Within mTASK, Bi2SiN2O2 (P-3m1) is found to have a threshold energy for strong absorption (10 per micrometer) of 3.265 eV, a 589 nm reflectivity of 21.08 %, a n(589 nm) of 2.697, a k at 589 nm of 0.009, a n(193 nm) of 2.299 and a k at 193 nm of 1.527.
Within r2SCAN, orthorhombic MoCo5 (Cmmm) (lattice fixed to that of FeCo5) is found to have a bulk elastic modulus of 252 GPa.
A sheet of GeSSe (on the lattice of SnSSe) was studied in PBEsol, where its theoretical bandgap equals 0.5 eV.
rhombohedral ZnMoO3 (R3c) was studied in PBEsol+DMFT, where its largest persistent d-electron local moment in the paramagnet equals 1.210 Bohr magnetons, its maximum instantaneous local moment of a d shell equals 1.981 Bohr magnetons and its quasiparticle mass renormalization equals 2.589.
Within r2SCAN+rVV10, triclinic C5H5N3Te (P-1) is found to have a formation energy from the elements of 0.1 eV atom⁻¹.
Within HSE06, YNbSe4 (I41/a) is found to have a density of 5.256 g cm⁻³, a mean distance to the closest neighbouring atom of 2.499 Å, a cell parameter a of 6.559 Å, a c-axis lattice parameter of 14.62 Å and a mean radius of the first coordination shell around the selenium site of 2.408 Å.
Within r2SCAN, Ga3Se3S (R-3m) (remark: doubtful: two programs disagree under PBEsol) is found to have a density of 5.237 g cm⁻³.
tetragonal MgNiN (P4/mmm) was studied in vdW-DF3-opt1 (remark: doubtful: the average over energy may be far from the value at the Fermi level itself, and can even change the other way), where its density of electronic states g(E) within roughly 0.2 eV on either side of the Fermi level equals 0.655 states/eV per atom.
Within SevenNet-0 (machine-learned potential), tetragonal Y6Sc2CN (P4/mmm) is found to have a mean atomic volume of 24 Å³ per atom.
Within r2SCAN, trigonal Pt2Al3 (P-3m1) ([11-20] axis strained uniaxially by -2%) is found to have a density of electronic states g(E) within roughly 0.2 eV on either side of the Fermi level of 0.163 states/eV per atom, an energy relative to the unstrained structure of 4.168 meV/atom and an axial stress under uniaxial loading (tensile positive) of -4.104 GPa.
V4AlSn (I422) (on the lattice of Ta4AlSn) was studied in r2SCAN, where its theoretical bandgap equals 0.0 eV.
triclinic C3H3N3S3 (P-1) (1 GPa) was studied in HSE06+D3(BJ), where its mean atomic volume equals 13 Å³ per atom. In the lab, C3H3N3S3 (P-1) at ambient pressure shows a volume of 13.54 Å³/atom (173 K, diffraction).
Within HSE06, trigonal Mo2TiSiC4 (P3m1) is found to have a density of electronic states g(E) within roughly 0.2 eV on either side of the Fermi level of 0.391 states/eV per atom.
Within r2SCAN, tetragonal ordered In4.5Ga0.5Pb (P4/mmm) is found to have a formation energy from the elements of 0.0 eV atom⁻¹.
Within OFR2, monoclinic Mg2LuWO6 (C2/m) is found to have a density of electronic states g(E) within roughly 0.2 eV on either side of the Fermi level of 0.490 states/eV per atom.
monoclinic Bi3As5Te6 (Pm) was studied in MACE-MPA-0+D3(BJ) (machine-learned potential), where its mean atomic volume equals 28 Å³ per atom.